Simulation summary

Q: What does r2SCAN give for Ca2Mn3O8 (space group C2/m, No. 12)?
A: The mean distance from Ca to its 6 nearest neighbours is 2.339 Å.

Task: estimate the PBE result for the (001) surface of sodium chloride (film thickness 11.2 Å).
Answer: surface energy 0.14 J/m2
Experiment gives it a surface energy of 0.3 J/m² ((001) face, extrapolated to 0 K, cleavage or contact angle).

Task: estimate the HSE06@PBE result for a neutral O vacancy (site 5 of 6) in Ga3AlO6 (space group Cm) (30-atom cell).
Answer: calculated widest gap near the Fermi level 3.599 eV and calculated gap between filled and empty levels 3.599 eV
Measurements on Al0.5Ga1.5O3 (alloy, monoclinic beta, C2/m) find a band gap of 5.15 eV (film, XPS energy loss onset).

Task: estimate the PBE result for the (0001) surface of α-gallium oxide (film thickness 9.0 Å).
Answer: electron affinity 4.44 eV
As measured, Ga2O3 (β) has an electron affinity of 4 eV (bulk).

Task: estimate the PBEsol result for gamma-SnF2 (space group P41212).
Answer: lattice constant a 5.049 Å and lattice constant c 8.249 Å

Q: What does PBEsol give for the (100) surface of BaAl4 (space group I4/mmm, No. 139) (film thickness 6.8 Å)?
A: The work function is 3.68 eV.

Task: estimate the PBE+D3(BJ) result for TiMo2PtS8 (space group P3m1, No. 156).
Answer: lattice constant a 3.228 Å and lattice constant c 23.53 Å

Task: estimate the PBE+D3(BJ) result for Cd substituting for Ga (site 2 of 6) in In2Ga6Se5S3 (space group P3m1) (16.7% Cd) (remark: doubtful).
Answer: net spin moment of the cell 0.218 μB and largest spin moment on one atom 0.125 μB

Q: What does PBE+D3(BJ) give for a nanosheet of BiSbSe2Te (space group R3m, No. 160) (thickness of 2 layers)?
A: The calculated smallest direct gap is 0.579 eV.
Measurements on bulk BiSbSe2Te (tetradymite solid solution, R-3m) find a band gap of 0.3 eV (77 K, scanning tunneling spectroscopy).

Task: estimate the LAK result for a nanosheet of Hf2S2SeTe (remark: doubtful).
Answer: ionization potential 5.06 eV

Task: estimate the PBE result for the (110) surface of CoNiSi (space group F-43m, No. 216) (film thickness 7.6 Å).
Answer: density of states within about 0.2 eV of the Fermi level 1.051 states/eV per atom, spin polarisation near the Fermi level -34.49 % and largest spin moment on one atom 0.875 μB

Q: What does PBE give for Mg2CdZn3O6 (space group C2, No. 5)?
A: The hole mass (harmonic mean over directions) is 0.660 m_e, the shear modulus (Hill average) is 37.55 GPa, the Young's modulus (Hill average) is 101.7 GPa, the highest zone-centre vibration of the computed cell is 528.0 cm⁻¹, the energy of mixing from CdZnO2 and MgZnO2 in the P-4m2 structure is 3.357 meV/atom and the Poisson's ratio (Hill average) is 0.354.